Calculated properties

formula  space group  case  method  remark  result  observed
trigonal InGaPAs  No. 156  -0.8% biaxial strain in the (0001) plane  r2SCAN  -  mean atomic volume 23.9 Å3/atom  -
hexagonal CsHgBr3  No. 194  -  PET-OMat-S+D3(BJ) (machine-learned potential)  -  energy relative to the Pm-3m phase -4.02 meV atom⁻¹  -
BaTaO3  Pm-3m  -  r2SCAN  -  mean atomic volume 13.7 Å3/atom  -
monoclinic YLuTaNbO8  No. 3  -  PBEsol  -  mean atomic volume 11.9 Å3/atom  -
rock-salt TiN  No. 225  +1.5% biaxial strain in the (110) plane  GFN1-xTB (tight binding)  without LO-TO splitting  maximum zone-center phonon frequency (no LO-TO splitting) 279 cm-1  -
trigonal VMoSeTe3  No. 164  -  rev-vdW-DF2  -  DOS near E_F (about ±0.4 eV) 0.359 states/eV per atom; spin polarization near the Fermi level -17.03 %; highest spin magnetic moment among all atomic sites 0.794 Bohr magnetons  -
cubic ZrSiO4  No. 216  -  MACE-MPA-0 (machine-learned potential)  -  formation enthalpy -3.06 eV atom⁻¹  ZrSiO4 (phase not stated): formation enthalpy = -2033.4 kJ/mol (298 K)
In2GaAlO6  R3  -4.5% biaxial strain in the (0001) plane, other dimensions held  LDA  -  calculated minimum direct band gap 2.637 eV  -
HfZrSn2Se8  -  nanosheet, -2.4% uniaxial strain along a shortest lattice vector  optB88-vdW  -  work function 6.00 eV  -
trigonal Al3PAs2  No. 156  +1% biaxial strain in the (0001) plane  GFN1-xTB (tight binding)  -  mean atomic volume 21.8 Å3/atom  -
hexagonal diamond Sn  -  -  PET-MAD-S 1.6 (machine-learned potential)  -  mean atomic volume 35.5 Å3/atom  Sn (I41/amd): volume = 27.06 Å³/atom (298 K, diffraction)
Y2O2Se  P-3m1  -  PBEsol  -  effective mass of electrons 0.62 m_0  -
Bi2Te3  -  nanosheet  HSE06@PBE  -  valence band maximum below the vacuum level 5.56 eV  -
trigonal Al4TeSeS2  No. 156  P3m1 order with 0% unlike pairs  HSE06@PBE  -  calculated energy gap 1.00 eV  -
orthorhombic CoAg3  No. 25  -  EAM (force field)  -  incompressibility 117 GPa  -
monoclinic InGaAl2N4  No. 8  -2% biaxial strain in the (001) plane  PBEsol  -  calculated minimum direct band gap 1.711 eV  -